Computed values

Ba2LaRuO6 in R-3 was studied in HSE (remark: not the ground state), where its calculated widest gap near the Fermi level equals 2.230 eV, its calculated gap between filled and empty levels equals 2.230 eV and its largest spin moment on one atom equals 1.884 μB. Measurements on Ba2LaRuO6 (P-1) find an ordered moment of 1.96 μB (powder, for Ru, neutron diffraction).
Within HSE, neutral tellurium on the selenium site (site 1 of 2) in Zn3Se2Te in P3m1 (24-atom cell) is found to have a calculated widest gap near the Fermi level of 1.657 eV and a calculated gap between filled and empty levels of 1.657 eV.